Simulation summary

At the r2SCAN level, brucite magnesium hydroxide [P-3m1] (on the r2SCAN+D4 structure) (remark: of the electrons alone, at long wavelengths) shows a refractive index n of 1.59 and a refractive index anisotropy (Δn) of 0.00397. Experiment gives it a refractive index of 1.566 (brucite, at 589 nm) and a size of the birefringence of 0.02 (brucite, at 589 nm, uniaxial positive).
According to HSEsol, cubic barium stannate [Pm-3m] (remark: of the electrons alone, at long wavelengths) has a refractive index n of 2.02 and a refractive index anisotropy (Δn) of 0.000. In experiments on it, the refractive index is 1.92 (single crystal, at 1800 nm, melt-grown).
According to B3LYP, orthorhombic lanthanum gallate [Pnma] (remark: of the electrons alone, at long wavelengths) has a refractive index n of 2.09 and a refractive index anisotropy (Δn) of 0.0257.
According to PBEsol, rock salt lithium chloride [Fm-3m] (remark: of the electrons alone, at long wavelengths) has a refractive index n of 1.75 and a refractive index anisotropy (Δn) of 0.000. In the lab, it shows a refractive index of 1.662 (at 589.3 nm, immersion method).
At the PBE+D3 level, BaNd2CuO5 (barium neodymium copper oxide) [P4/mbm] (remark: of the electrons alone, at long wavelengths) shows a refractive index n of 2.37 and a refractive index anisotropy (Δn) of 0.125.
According to r2SCAN, cubic strontium fluoride (on the r2SCAN+D4 structure) (remark: of the electrons alone, at long wavelengths) has a refractive index n of 1.47 and a refractive index anisotropy (Δn) of 0.000. Experimentally, it has a refractive index of 1.438 (at 538 nm).
At the revPBE+D3 level, rhombohedral potassium iodate [R3m] (remark: of the electrons alone, at long wavelengths) shows a refractive index n of 1.93 and a refractive index anisotropy (Δn) of 0.148. Experimentally, KIO3 (triclinic, P1) has a refractive index of 1.8317 (single crystal, at 589 nm, middle principal value, 298 K).
At the HSE06 level, ordered Ba0.6Sr0.4TiO3 [C2/m] (remark: of the electrons alone, at long wavelengths) shows a refractive index n of 2.30 and a refractive index anisotropy (Δn) of 0.00302. Experimentally, Ba0.6Sr0.4TiO3 (alloy, Pm-3m) has a refractive index of 2.25 (film, at 800 nm, Mn-doped).
According to LDA, magnesium thiogallate (MgGa2S4) [C2/c] (remark: of the electrons alone, at long wavelengths) has a refractive index n of 2.46 and a refractive index anisotropy (Δn) of 0.0610.
According to r2SCAN+rVV10 with independent particles and G0W0's gap, orthorhombic antimony selenide (on the r2SCAN+rVV10 structure) (remark: at long wavelengths) has a refractive index n of 3.87 and a refractive index anisotropy (Δn) of 0.672. Experiment gives it a refractive index of 5.132 (at 633 nm, crystalline state, ellipsometry).
At the HSE06 level, rock-salt SrO [Fm-3m] (on the r2SCAN structure) (remark: on the structure from r²SCAN, of the electrons alone, at long wavelengths) shows a refractive index n of 1.83 and a refractive index anisotropy (Δn) of 0.000. In the lab, it shows a refractive index of 1.87 (average index).
According to revPBE+D3, wolframite-type magnesium tungstate (remark: of the electrons alone, at long wavelengths) has a refractive index n of 2.08 and a refractive index anisotropy (Δn) of 0.229. In the lab, it shows a refractive index of 2.167 (at 1064 nm, greatest principal value, prisms).
At the HSE06+D3 level, columbite cobalt niobate (remark: D3 may have made this false; of the electrons alone, at long wavelengths) shows a refractive index n of 2.22 and a refractive index anisotropy (Δn) of 0.116.
At the HSE06 level, copper metaborate CuB2O4 (on the r2SCAN+D4 structure) (remark: on the structure from r²SCAN+D4, of the electrons alone, at long wavelengths) shows a refractive index n of 1.77 and a refractive index anisotropy (Δn) of 0.0236. In the lab, it shows a refractive index of 1.75 (at 589 nm) and a size of the birefringence of 0.0031 (at 800 nm, 293 K, static birefringence at the 1.55 eV probe energy).
At the r2SCAN with independent particles and G0W0's gap, at 589 nm level, zinc blende ZnS (on the r2SCAN structure) shows a refractive index n of 2.32 and a refractive index anisotropy (Δn) of 0.000. When it is measured, the refractive index is 2.37 (sphalerite, at 589 nm). When ZnS (wurtzite, P63mc) is measured, the size of the birefringence is 0.004 (single crystal, at 1400 nm).
According to r2SCAN, BaNd2ZnO5 (barium neodymium zinc oxide) [I4/mcm] (remark: of the electrons alone, at long wavelengths) has a refractive index n of 2.10 and a refractive index anisotropy (Δn) of 0.0241.
According to r2SCAN with independent particles and G0W0's gap, at 589 nm, zinc-blende AlP [F-43m] (on the r2SCAN structure) has a refractive index n of 2.81 and a refractive index anisotropy (Δn) of 0.000. Measurements on it find a refractive index of 3.1 (zincblende).
At the PBE level, wurtzite cadmium selenide [P6_3mc] (remark: of the electrons alone, at long wavelengths) shows a refractive index n of 2.79 and a refractive index anisotropy (Δn) of 0.0102. In experiments on it, the refractive index is 2.6 (300 K, near band gap, long-wavelength side) and the size of the birefringence is 0.0195 (single crystal, at 2600 nm).
According to HSE06, GdCOB (Ca4GdO(BO3)3) [Cm] (on the r2SCAN+D3 structure) (remark: on the structure from r²SCAN+D3, of the electrons alone, at long wavelengths) has a refractive index n of 1.71 and a refractive index anisotropy (Δn) of 0.0362. In experiments on it, the size of the birefringence is 0.035 (single crystal, at 532 nm).
According to BLYP, aluminum antimonide (AlSb) (remark: of the electrons alone, at long wavelengths) has a refractive index n of 3.51 and a refractive index anisotropy (Δn) of 0.000. Experiment gives it a refractive index of 3.4 (zincblende, at 785 nm).
At the HSE06 level, hambergite (Be2BO4H) (remark: of the electrons alone, at long wavelengths) shows a refractive index n of 1.57 and a refractive index anisotropy (Δn) of 0.0729. In experiments on it, the refractive index is 1.591 (hambergite, at 589 nm, single tabulated index) and the size of the birefringence is 0.072 (hambergite, single crystal, at 589 nm, natural mineral).
According to BLYP, green phase CuTm2BaO5 (remark: of the electrons alone, at long wavelengths) has a refractive index n of 2.49 and a refractive index anisotropy (Δn) of 0.558.
At the r2SCAN level, double perovskite NbInSr2O6 [P2_1/c] (on the r2SCAN+D4 structure) (remark: of the electrons alone, at long wavelengths) shows a refractive index n of 2.08 and a refractive index anisotropy (Δn) of 0.00930.
According to HSEsol, rock salt sodium bromide (remark: of the electrons alone, at long wavelengths) has a refractive index n of 1.66 and a refractive index anisotropy (Δn) of 0.000. In experiments on NaBr (Fm-3m), the refractive index is 1.6412 (at 589.3 nm).